{"formula": "tetragonal BST50", "sg": "P4/mmm, #123", "xc": "r2SCAN meta-GGA", "density [g/cm³]": 5.587, "mean distance to the nearest neighbour [Å]": 2.140, "lattice constant a [Å]": 5.598, "lattice constant c [Å]": 3.952, "mean distance from the Ti site to its 6 nearest neighbours [Å]": 1.978}
{"formula": "LiNaPb2Cl6", "sg": "R3", "case": "R3 order with 38% unlike pairs", "xc": "r2SCAN meta-GGA", "density [g/cm³]": 4.072, "mean distance to the nearest neighbour [Å]": 2.705, "lattice constant a [Å]": 7.097, "lattice constant c [Å]": 36.86}
{"formula": "tetragonal BaCu₂P₂", "sg": "P4/nmm, #129", "xc": "r2SCAN meta-GGA", "density [g/cm³]": 5.939, "mean distance to the nearest neighbour [Å]": 2.602, "lattice constant a [Å]": 4.290, "lattice constant c [Å]": 9.917, "mean distance from the P site to its first shell of neighbours [Å]": 2.461}
{"formula": "cubic Ba₂O₆TaTi", "sg": "Fm3̄m, #225", "xc": "r2SCAN meta-GGA", "density [g/cm³]": 7.470, "mean distance to the nearest neighbour [Å]": 2.191, "lattice constant a [Å]": 8.108, "mean distance from the Ti site to its 6 nearest neighbours [Å]": 2.033}
{"formula": "tetragonal Ag₂Pb₂Sr", "sg": "P4/nmm, #129", "xc": "r2SCAN meta-GGA", "density [g/cm³]": 8.628, "mean distance to the nearest neighbour [Å]": 2.988, "lattice constant a [Å]": 4.814, "lattice constant c [Å]": 11.92, "mean distance from the Pb site to its first shell of neighbours [Å]": 2.877}
{"formula": "tetragonal CrTi₇", "sg": "I4/mmm, #139", "xc": "r2SCAN meta-GGA", "density [g/cm³]": 4.928, "mean distance to the nearest neighbour [Å]": 2.718, "lattice constant a [Å]": 4.467, "lattice constant c [Å]": 13.07, "mean distance from the Ti site to its first shell of neighbours [Å]": 2.908}
{"formula": "cubic CrCuMn₂", "sg": "Fm3̄m, #225", "xc": "r2SCAN meta-GGA", "density [g/cm³]": 6.965, "mean distance to the nearest neighbour [Å]": 2.594, "lattice constant a [Å]": 5.990, "mean distance from the Cu site to its 8 nearest neighbours [Å]": 2.594}
{"formula": "hexagonal BrCu₂N", "sg": "P6̄m2, #187", "xc": "GGA-PBEsol", "density [g/cm³]": 5.792, "mean distance to the nearest neighbour [Å]": 2.012, "lattice constant a [Å]": 3.593, "lattice constant c [Å]": 17.01, "mean distance from the Br site to its first shell of neighbours [Å]": 2.071}
{"formula": "NaRuO3", "sg": "R-3c", "xc": "r2SCAN meta-GGA", "remark": "not the ground state", "density [g/cm³]": 5.277, "mean distance to the nearest neighbour [Å]": 2.003, "lattice constant a [Å]": 5.367, "lattice constant c [Å]": 13.02, "mean distance from the Na site to its 3 nearest neighbours [Å]": 2.264}
{"formula": "cubic Co₅O₈", "sg": "F4̄3m, #216", "xc": "r2SCAN meta-GGA", "density [g/cm³]": 5.584, "mean distance to the nearest neighbour [Å]": 1.859, "lattice constant a [Å]": 7.952, "mean distance from the Co site to its first shell of neighbours [Å]": 1.886}
{"formula": "tetragonal Co₄Ga₂MgV", "sg": "P4/mmm, #123", "xc": "GGA-PBEsol", "density [g/cm³]": 8.003, "mean distance to the nearest neighbour [Å]": 2.453, "lattice constant a [Å]": 4.029, "lattice constant c [Å]": 5.758, "mean distance from the Co site to its 14 nearest neighbours [Å]": 2.641}
{"formula": "monoclinic C₁₂F₈N₄O₂", "sg": "C2/m, #12", "xc": "r2SCAN+D3(BJ)", "density [g/cm³]": 2.121, "mean distance to the nearest neighbour [Å]": 1.305, "lattice constant a [Å]": 10.17, "lattice constant b [Å]": 5.761, "lattice constant c [Å]": 10.27, "β of the conventional cell [°]": 91.33}
{"formula": "FeCoPd4Si10", "sg": "C2/m", "xc": "GGA-PBEsol", "density [g/cm³]": 6.600, "mean distance to the nearest neighbour [Å]": 2.454, "lattice constant a [Å]": 5.674, "lattice constant b [Å]": 14.88, "lattice constant c [Å]": 5.639, "β of the conventional cell [°]": 119.8}
{"formula": "monoclinic AgAuGeO₂", "sg": "C2/c, #15", "xc": "r2SCAN meta-GGA", "density [g/cm³]": 8.507, "mean distance to the nearest neighbour [Å]": 1.997, "lattice constant a [Å]": 7.887, "lattice constant b [Å]": 9.098, "lattice constant c [Å]": 5.657, "β of the conventional cell [°]": 128.0}
{"formula": "Mn3CrCoGe3", "sg": "P6322", "xc": "GGA-PBEsol", "density [g/cm³]": 7.957, "mean distance to the nearest neighbour [Å]": 2.420, "lattice constant a [Å]": 7.010, "lattice constant c [Å]": 4.842, "mean distance from the Cr site to its 8 nearest neighbours [Å]": 2.457}
{"formula": "pyrite-type lead(IV) oxide", "sg": "Pa3̄, #205", "case": "+4.5% strain applied along the [001] axis", "xc": "r2SCAN meta-GGA", "density [g/cm³]": 10.07, "mean distance to the nearest neighbour [Å]": 2.175, "shortest distance from O to its first shell of neighbours [Å]": 2.175, "longest distance from O to its first shell of neighbours [Å]": 2.252, "mean transverse strain [%]": -1.453, "experiment": "unstrained PbO2 (tetragonal, P42/mnm): density 9375 kg/m³ (293 K)"}
{"formula": "monoclinic Hf₇Mn₂", "sg": "C2/m, #12", "xc": "r2SCAN meta-GGA", "density [g/cm³]": 13.02, "mean distance to the nearest neighbour [Å]": 2.690, "lattice constant a [Å]": 10.89, "lattice constant b [Å]": 3.243, "lattice constant c [Å]": 10.40, "β of the conventional cell [°]": 109.2}
{"formula": "hexagonal Sc₅Sn₃", "sg": "P6₃/mcm, #193", "xc": "r2SCAN meta-GGA", "density [g/cm³]": 5.136, "mean distance to the nearest neighbour [Å]": 2.925, "lattice constant a [Å]": 8.432, "lattice constant c [Å]": 6.100, "mean distance from the Sn site to its 11 nearest neighbours [Å]": 3.151, "experiment": "a = 8.35, c = 6.055 Å (diffraction)"}
{"formula": "TiNiSi3", "sg": "Cmmm", "xc": "GGA-PBEsol", "density [g/cm³]": 4.527, "mean distance to the nearest neighbour [Å]": 2.277, "lattice constant a [Å]": 3.813, "lattice constant b [Å]": 20.08, "lattice constant c [Å]": 3.656, "mean distance from the Ti site to its 14 nearest neighbours [Å]": 2.883}
{"formula": "CS2", "sg": "Pbcn", "case": "at 2 GPa", "xc": "HSE06+D3", "density [g/cm³]": 1.817, "mean distance to the nearest neighbour [Å]": 1.539, "shortest distance from C to another atom [Å]": 1.539, "experiment": "CS2 (Cmce) at ambient pressure: density 1.554 g/cm³"}
{"formula": "rhombohedral MgPb₃Se₄", "sg": "R3̄m, #166", "xc": "HSE06 hybrid DFT", "density [g/cm³]": 7.379, "mean distance to the nearest neighbour [Å]": 2.969, "lattice constant a [Å]": 4.228, "lattice constant c [Å]": 41.94, "mean distance from the Mg site to its 6 nearest neighbours [Å]": 2.831}
{"formula": "orthorhombic Se₈VW₃", "sg": "Pmm2, #25", "xc": "r2SCAN+D3(BJ)", "density [g/cm³]": 8.398, "mean distance to the nearest neighbour [Å]": 2.510, "lattice constant a [Å]": 3.303, "lattice constant b [Å]": 12.90, "lattice constant c [Å]": 5.730, "mean distance from the V site to its 6 nearest neighbours [Å]": 2.484}
{"formula": "MoPtSe3Te", "sg": "Cm", "xc": "r2SCAN+D3(BJ)", "density [g/cm³]": 8.119, "mean distance to the nearest neighbour [Å]": 2.516, "lattice constant a [Å]": 13.65, "lattice constant b [Å]": 3.579, "lattice constant c [Å]": 6.140, "β of the conventional cell [°]": 116.7}
{"formula": "monoclinic C₄GeN₄O₄", "sg": "P2₁/c, #14", "xc": "r2SCAN+D3(BJ)", "density [g/cm³]": 2.189, "mean distance to the nearest neighbour [Å]": 1.226, "lattice constant a [Å]": 11.01, "lattice constant b [Å]": 7.276, "lattice constant c [Å]": 9.143, "β of the conventional cell [°]": 94.21}